Compound & Space group & Case & Theory & Remark & Result & experiment \\
\hline
Cu$_{3}$Hf$_{2}$Zr$_{3}$ & P6$_{3}$/mcm & - & DFT (r2SCAN) & - & largest atomic magnetic moment 0.20 μ_B; magnetisation μ$_{0M}$ 0.12 T; unsigned degree of spin polarisation at E$_{F}$ 2 %; energy of the lowest non-ferromagnetic order relative to the ferromagnetic state 4 meV per magnetic atom & - \\
KS$_{4}$Ti$_{2}$Tl & R$\bar{3}$m & - & DFT (r2SCAN) & the magnetic order is undecided & net magnetization 0.00 Bohr magnetons per atom & - \\
ThTe3 & P21/m & start: r²SCAN & GW (G₀W₀@r2SCAN) & - & computed band-gap energy 1.27 eV & - \\
SeSn & Pnma & - & hybrid DFT (HSE06) & - & computed E$_{g}$^dir 0.64 eV & smallest direct gap 1.07 eV (orthorhombic (GeS-type, Pnma), single crystal, 20 K, photoreflectance) \\
Gd$_{3}$Li$_{2}$Mg$_{13}$Ru$_{2}$ & P4/mmm & - & DFT (r2SCAN) & - & ΔH$_{f}$ -0.09 eV/atom & - \\
Li$_{3}$O$_{4}$V & P$\bar{4}$3m & - & r2SCAN+U & - & mass per unit volume 2.70 g/cm^3; energy above the lowest-energy combination of other phases 25 meV/atom & - \\
BaLiMnO$_{3}$ & Immm & - & r2SCAN+U & - & largest atomic magnetic moment 3.22 μ_B; magnetisation μ$_{0M}$ 0.52 T & - \\
CuSe$_{2}$Y & P2/m & - & hybrid DFT (HSE06) & - & V/N 23.4 A^3/atom & - \\